r2SCAN predicts that Li5Cr2H13 (space group P1, No. 1) has a formation energy of -0.2 eV per atom.
r²SCAN+rVV10 gives ZrBBi (space group P-3m1, No. 164) a volume of 19 Å³ per atom.
r²SCAN+rVV10 gives ReIrSi2 (space group P2_1, No. 4) a volume of 14 Å³ per atom.
PBE gives marcasite MnSb2 a largest atomic moment of 2.56 μB, a magnetisation of 0.00 T, a size of the spin polarisation at Fermi level of 0.0 % and a lead of parallel spins over the best other order of -53 meV per magnetic atom. As measured, MnSb2 (Pnnm) has an ordered moment of 2.7 μB (for Mn, 4 K, powder neutron diffraction).
r²SCAN+U+rVV10 gives Ti2TeCl4 (space group C2/c) a formation energy of -1.5 eV per atom.
r²SCAN+U predicts that MnBrCl (space group Pnma, No. 62) has a calculated least direct gap of 3.70 eV.
r²SCAN+rVV10 predicts that Ni3Te (space group I4/mmm) (remark: the magnetic order is undecided) has a magnetic moment of 0.0 μB per atom.
r2SCAN predicts that K2UTcO6 (space group Fm-3m, No. 225) has a formation energy of -2.5 eV per atom.
r²SCAN+U gives MnNbSbO6 (space group P4_2nm, No. 102) an energy above competing phases of 30 meV/atom.
r²SCAN+rVV10 gives CsRbFe2Te4 (space group P2/c, No. 13) a formation energy of -0.6 eV per atom.
r2SCAN gives L12 Pt3Pb (space group Pm-3m, No. 221) a density of 19.19 g/cm³, an energy above competing phases of 36 meV/atom, a cohesive energy of 5.08 eV/atom and a states at Fermi level of 0.29 per eV per atom.
r²SCAN+rVV10 gives MnOF (space group P2_1/m, No. 11) a volume of 11 Å³ per atom.
r²SCAN+D4 gives Ag2CO3 (space group P1, No. 1) a volume of 13 Å³ per atom. In experiments on Ag2CO3 (P21/m), the volume is 12.57 Å³/atom (diffraction).
PBE gives Cs2O (space group Pnma, No. 62) a density of 4.19 g/cm³, an energy above competing phases of 70 meV/atom and a cohesive energy of 2.43 eV/atom. When Cs2O (R-3m) is measured, the cohesive energy is 723 kJ/mol (atomization energy of the solid, per formula unit). When Cs2O (hexagonal, R-3m) is measured, the density is 4.65 g/cm³ (298 K).
r²SCAN+rVV10 gives BaCd2P2 (space group P-3m1, No. 164) a volume of 25 Å³ per atom.
PBE gives Cs4Fe4O7Cl2 (space group P-3, No. 147) a volume of 24 Å³ per atom.
r²SCAN+rVV10 gives CoO(OH) (space group Pmn2_1, No. 31) (without spin polarization) a formation energy of -1.3 eV per atom.
r2SCAN predicts that BaTi4O9 (space group Pmmn) has a magnetic moment of 0.0 μB per atom.
r²SCAN+rVV10 gives RbCu2Sb2 (space group I4/mmm, No. 139) a density of 6.24 g/cm³, an energy above competing phases of 74 meV/atom, a cohesive energy of 3.10 eV/atom and a states at Fermi level of 0.26 per eV per atom.
r²SCANh predicts that chalcocyanite (CuSO4) has a largest atomic moment of 0.77 μB, a magnetisation of 0.00 T and a lead of parallel spins over the best other order of -8 meV per magnetic atom. In the lab, CuSO4 (Pnma) shows an ordered moment of 0.8 μB (CuSO4 type, for Cu, neutron diffraction).
r2SCAN predicts that Li2AuBi (space group P63/mmc) has a magnetic moment of 0.0 μB per atom.
r2SCAN predicts that CuV2O6 (space group P-1, No. 2) (element: Li) has a mean binding energy of Li in the voids of 3.11 eV per atom, a mean voltage on filling with Li of 3.11 V, a swelling on filling with Li of 6.4 %, a Li atoms taken up per formula unit of 1 and an energy above rivals once filled with Li of 7 meV per atom.
r2SCAN predicts that TlAcO3 (space group Pnma, No. 62) has a calculated band gap of 1.0 eV.
r2SCAN predicts that MgPtH6 (space group Fm-3m) has a magnetic moment of 0.0 μB per atom.